crystal, symmetry, case, method, remark, highest-frequency Γ mode without LO–TO splitting [cm-1], measured
ZnAl2O4 spinel, -, uniaxial strain ε = -2.25% along [110], PET-OMAD-S (machine-learned potential), without LO-TO splitting, 756, "unstrained ZnAl2O4 (Fd-3m): highest zone-centre phonon 758 cm⁻¹ (single crystal, Raman)"
Si, Ia-3, +1.5% biaxial strain in the (110) plane, PET-OMat-S (machine-learned potential), without LO-TO splitting, 439, unstrained Si (Fd-3m): highest zone-centre phonon 520 cm⁻¹ (Raman scattering)
tetragonal CuO, P42/mmc, -, PBEsol, without LO-TO splitting, 538, "CuO (monoclinic (tenorite), C2/c): highest zone-centre phonon 625 cm⁻¹ (powder, 300 K, Raman spectroscopy)"
Cu2ZnSnS4, I-42m, +1.5% uniaxial strain along [100], r²SCAN, without LO-TO splitting, 347, "unstrained Cu2ZnSnS4 (I-4): highest zone-centre phonon 352 cm⁻¹ (single crystal, polarised Raman scattering)"